Computed values

Task: estimate the HISS result for the (001) surface of Pt5Ni7 (C2/m) (5.5 Å film) (remark: doubtful: it includes the strain energy of another functional's geometry).
Answer: specific surface energy 1.84 J/m^2

Q: What does PET-OMAD-S (machine-learned potential) give for a (11-20)-oriented trigonal GaAl3As2Sb2 surface (P3m1) (8.3 Å slab)?
A: The specific surface energy is 0.52 J/m^2.

Task: estimate the PET-OMat-S (machine-learned potential) result for a (11-20)-oriented monoclinic PtPd2Au surface (C2/m) (8.3 Å slab).
Answer: specific surface energy 1.50 J/m^2

Q: What does vdW-DF give for the (101) surface of Ca5Zn4Ga (P4/mmm) (3.5 Å film) (remark: doubtful: it includes the strain energy of another functional's geometry)?
A: The specific surface energy is 1.04 J/m^2.

Q: What does optB88-vdW give for a (11-20)-oriented trigonal ScAlN2 surface (P3m1) (6.6 Å slab) (remark: doubtful: it includes the strain energy of another functional's geometry)?
A: The specific surface energy is 1.83 J/m^2.

Q: What does EAM (force field) give for the (111) surface of Na (Im-3m) (4.8 Å film)?
A: The specific surface energy is 0.17 J/m^2.
In experiments on Na (Im-3m), the mean surface energy is 0.234 J/m² (estimated from the liquid's surface energy at the melting point).

Q: What does HSE06 hybrid DFT give for the (010) surface of Cs2BeO2 (C2/m) (8.8 Å film)?
A: The specific surface energy is 0.16 J/m^2.

Task: estimate the AM05 result for the (10-10) surface of Ag5Se (P-62m) (4.4 Å film) (remark: doubtful: it includes the strain energy of another functional's geometry).
Answer: specific surface energy 1.19 J/m^2

Task: estimate the HSE06 hybrid DFT result for the (11-20) surface of HfTaCN (P3m1) (4.6 Å film) (remark: doubtful: it includes the strain energy of another functional's geometry).
Answer: specific surface energy 3.29 J/m^2

Task: estimate the r2SCAN meta-GGA result for a (010)-oriented monoclinic MgHgZnTe3 surface (Cm) (4.5 Å slab).
Answer: specific surface energy 0.23 J/m^2

Task: estimate the DFT-LDA result for the (0001) surface of CdSb2 (P-3m1) (5.5 Å film) (remark: doubtful: it includes the strain energy of another functional's geometry).
Answer: specific surface energy 0.89 J/m^2

Q: What does r2SCAN meta-GGA give for a (0001)-oriented rhombohedral Sc4IrNi2 surface (R-3m) (7.2 Å slab)?
A: The specific surface energy is 1.06 J/m^2.

Q: What does HSE06 hybrid DFT give for a (11-20)-oriented rhombohedral RhPt3 surface (R-3m) (12.4 Å slab) (remark: doubtful: it includes the strain energy of another functional's geometry)?
A: The specific surface energy is 2.11 J/m^2.

Q: What does GGA-PBEsol give for the (11-20) surface of HfCo2P2 (P-3m1) (12.7 Å film)?
A: The specific surface energy is 2.18 J/m^2.

Task: estimate the MACE-MPA-0 (machine-learned potential) result for a (100)-oriented orthorhombic RuB surface (Immm) (4.3 Å slab).
Answer: specific surface energy 2.67 J/m^2

Task: estimate the r2SCAN meta-GGA result for a (001)-oriented monoclinic Pd4Cu3In2 surface (C2/m) (15.9 Å slab).
Answer: specific surface energy 1.48 J/m^2

Task: estimate the PET-OMat-S (machine-learned potential) result for the (101) surface of MoCo3Al2 (P4/mmm) (5.2 Å film).
Answer: specific surface energy 2.60 J/m^2

Task: estimate the r2SCAN meta-GGA result for the (110) surface of TiWMoAl (F-43m) (6.6 Å film).
Answer: specific surface energy 2.37 J/m^2

Task: estimate the DFT-LDA result for a (0001)-oriented hexagonal Sc3Zr surface (P63/mmc) (10.1 Å slab) (remark: doubtful: it includes the strain energy of another functional's geometry).
Answer: specific surface energy 1.46 J/m^2

Q: What does PET-OMat-S (machine-learned potential) give for a (11-20)-oriented rhombohedral IrPt2Sn4 surface (R-3m) (10.6 Å slab)?
A: The specific surface energy is 0.88 J/m^2.

Task: estimate the PET-OMat-S (machine-learned potential) result for a (001)-oriented orthorhombic Sc3BiTe2 surface (Immm) (18.6 Å slab).
Answer: specific surface energy 0.58 J/m^2

Task: estimate the GGA-PBEsol result for a (001)-oriented monoclinic CdSnO2 surface (P21/m) (15.3 Å slab).
Answer: specific surface energy 0.60 J/m^2

Q: What does r²SCAN+SOC give for a (110)-oriented orthorhombic TaSi2C3 surface (Cmc21) (9.8 Å slab)?
A: The specific surface energy is 2.52 J/m^2.

Q: What does PET-OMat-S (machine-learned potential) give for a (001)-oriented orthorhombic PbTe2 surface (Pnnm) (4.7 Å slab)?
A: The specific surface energy is 0.14 J/m^2.